DFT (r2SCAN) run on YInGa2N4 (space group I-4), (001) in-plane biaxial strain of -2.4% finished: cell volume per atom = 13.7 Å³/atom
hybrid DFT (HSE06) run on Li2CdSiSe4 (space group I-4), -2.4% uniaxial strain along [100], other dimensions held finished: calculated direct band gap = 3.510 eV, E(ε) − E(0) = 2.253 meV/atom, applied uniaxial stress (σ > 0 for tension) = -1.249 GPa
DFT (PBEsol) run on RbYIn2I6 (space group R3) finished: C13 = 9.43 GPa, C33 = 11.24 GPa, C44 = 4.40 GPa, Poisson's ratio ν_H in the Hill approximation = 0.414, longitudinal sound velocity v_l (polycrystalline) = 1.829 km s⁻¹, aggregate shear-wave velocity V_S = 0.701 km s⁻¹
DFT (PBEsol) run on HgGa4As4S (space group R3m) (remark: without LO-TO splitting) finished: top zone-centre optical mode = 347 cm^-1
PET-OMAD-S+D3(BJ) (machine-learned potential) run on ordered In0.25Al0.75Sb (space group Pmm2) finished: directionally averaged lattice thermal conductivity κ_L at 300 K = 12.15 W/(m·K), lattice thermal conductivity (κ_xx + κ_yy + κ_zz)/3 at 300 K with one isotope per element = 12.23 W/(m·K)
PET-OMAD-S (machine-learned potential) run on ordered Mg0.75Zn0.25O (space group C2/m) finished: cell volume per atom = 9.5 Å³/atom
DFT (r2SCAN) run on FeCo3 (space group R-3m) finished: volumetric mass density = 8.702 g/cc, mean nearest-neighbour distance = 2.481 Å, unit cell dimension a = 2.500 Å, lattice constant c = 24.61 Å, mean Fe-site bond distance (CN = 12) = 2.520 Å
r²SCAN+D3(BJ)-ATM+SOC run on Ti4CuInN2 (space group P-6m2) finished: cell volume per atom = 13.2 Å³/atom
r²SCAN+SOC run on Mg2Zn4Se3S2Te (space group P1) finished: harmonic average of the effective mass of holes over crystal directions = 0.446 m_0, excess enthalpy over a mechanical mixture of P3 Mg2Zn4S5Te and P3 Mg2Zn4Se5Te = 6.324 meV/atom
BEEF-vdW run on CaPt3P (space group I4mm) finished: cell volume per atom = 18.1 Å³/atom
hybrid DFT (HSE06) run on HfTa2N (space group P4/nmm) (remark: without LO-TO splitting) finished: top zone-centre optical mode = 577 cm^-1
DFT (PBEsol) run on α-VIr (space group Cmmm), +2.4% uniaxial strain along [010] finished: electronic density of states near the Fermi level (within about 0.2 eV) = 0.722 states/eV per atom, average electron speed at the Fermi level = 2.596 10⁵ m/s, E(ε) − E(0) = 6.092 meV/atom, applied uniaxial stress (σ > 0 for tension) = 6.047 GPa
DFT (r2SCAN) run on NaLiTlSb (space group R3m) finished: electronic density of states near the Fermi level (within about 0.2 eV) = 0.080 states/eV per atom
DFT (PBEsol) run on rhombohedral Al4C3 (space group R-3m), +2% biaxial strain in the (10-10) plane, other dimensions held finished: E(ε) − E(0) = 11.01 meV/atom, half-trace of the in-plane stress tensor (compression negative) = 7.406 GPa
PET-OMat-S (machine-learned potential) run on In3BN4 (space group P-43m) finished: modulus of rigidity (Hill average) = 78.10 GPa, E_VRH = 200.0 GPa, C11 = 222.5 GPa, C12 = 116.7 GPa, C44 = 101.4 GPa, Poisson's ratio ν_H in the Hill approximation = 0.281
rVV10 run on Ru4S3OCl4 (space group P3m1) finished: bulk modulus B = 47 GPa
DFT (PBEsol) run on LaZr3Al8 (space group P3m1) finished: bulk modulus B = 100 GPa
DFT (r2SCAN) run on wurtzite BeO (space group P63mc), +1% uniaxial strain along [11-20] finished: calculated bandgap energy = 8.44 eV [measured: unstrained BeO (wurtzite, P63mc): band gap 10.6 eV]
hybrid DFT (HSE06) run on Cu2CdSnS2Te2 (space group C2) finished: harmonic average of the effective mass of holes over crystal directions = 0.267 m_0
rVV10 run on ZrTeS4 (space group P2/m), +1.8% shear strain between [100] and [010] (remark: without LO-TO splitting) finished: top zone-centre optical mode = 302 cm^-1
optPBE-vdW run on HfVTa4Nb4 (space group P-1) finished: electronic density of states near the Fermi level (within about 0.4 eV) = 1.457 states/eV per atom
DFT (r2SCAN) run on TiSiO4 (space group Cmmm), [010]–[001] shear strain: +4.5% (remark: without LO-TO splitting) finished: top zone-centre optical mode = 875 cm^-1
MACE-MPA-0 (machine-learned potential) run on Cu2STe (space group P-4m2) finished: bulk modulus B = 61 GPa
DFT (LDA) run on h-BN (space group P63/mmc) finished: cell volume per atom = 8.6 Å³/atom [measured: volume 9.04 Å³/atom (diffraction)]
PET-MAD-S 1.6+D3(BJ) (machine-learned potential) run on Rb2AgAuTe2 (space group P-6m2) finished: bulk modulus B = 30 GPa
MACE-MPA-0 (machine-learned potential) run on BaY2O4 (space group Cmcm), at the lattice parameters of BaLa2O4 finished: min. optical phonon freq. at Γ (imag. as negative) = -150.5 cm^-1
DFT (PBEsol) run on LuWF6 (space group Fm-3m) (remark: without LO-TO splitting) finished: top zone-centre optical mode = 625 cm^-1
DFT (PBEsol) run on BiTe2 (space group C2/m) finished: formation energy from the elements = -0.12 eV/atom
DFT (PBEsol) run on Y3N2 (space group P-3m1) finished: electrical resistivity at 300 K = 22.3 uOhm cm
DFT (PBEsol) run on CsTaO3 (space group Pm-3m) finished: bulk modulus B = 195 GPa
SCAN+rVV10 run on Na2ZnSiTe4 (space group I-4) finished: harmonic average of the effective mass of holes over crystal directions = 0.428 m_0
DD-r²SCANH run on Cd3In3P3Se2S (space group Cm) finished: calculated direct band gap = 1.677 eV